Computed values

At the HSE06+D3(BJ) level, nickel copper sulfide (Ni2CuS6) in C2/m, #12 shows a volume of 15.7 Å³/atom.

According to r2SCAN+D3(BJ), Si2Te3S in P1 has a volume of 33.0 Å³/atom.

At the AM05+U level, silver vanadium selenide (Ag3VSe4) in P-43m, #215 shows a volume of 28.3 Å³/atom.

At the DFT-r2SCAN level, the Ti-Nb compound TiNb10 in C2/m, #12 shows a volume of 17.9 Å³/atom.

At the MACE-MPA-0 (machine-learned potential) level, MgZn2Se2S in Cm shows a volume of 23.6 Å³/atom.

According to DFT-r2SCAN, In3GaAl2P3Sb2As in R3, #146 has a volume of 26.2 Å³/atom.

At the EAM (force field) level, tetrataenite (NiFe) shows a volume of 11.3 Å³/atom. In the lab, NiFe (P4/mmm) shows a volume of 11.49 Å³/atom (diffraction).

According to DFT-HSE06, cadmium zinc sulfide (Cd3Zn2S5) in C2, #5 has a volume of 23.1 Å³/atom.

According to DFT-r2SCAN, the Co-Ag-Ti compound CoAg3Ti4 in C222, #21 has a volume of 15.9 Å³/atom.

At the PET-MAD-S 1.6 (machine-learned potential) level, rubidium silver mercury selenide (RbAgHgSe2) in I-4m2, #119 shows a volume of 27.8 Å³/atom.

According to DFT-r2SCAN, zirconium manganese iridium silicide (ZrMnIrSi) in F-43m, #216 has a volume of 14.3 Å³/atom.

According to SG4, TaNb2WMo4 in P2/m has a volume of 16.1 Å³/atom.

At the MACE-MPA-0 (machine-learned potential) level, strontium copper zinc germanide (SrCuZnGe2) in P4/nmm, #129 shows a volume of 20.1 Å³/atom.

According to EAM (force field), Pt5Cu4 in I4/mmm has a volume of 13.1 Å³/atom.

According to r2SCAN+D3(BJ), Bi2SeSCl2 in Pmc21, #26 has a volume of 27.3 Å³/atom.

At the DFT-r2SCAN level, lead cadmium tin selenide (PbCdSn2Se4) in C2/m, #12 shows a volume of 27.0 Å³/atom.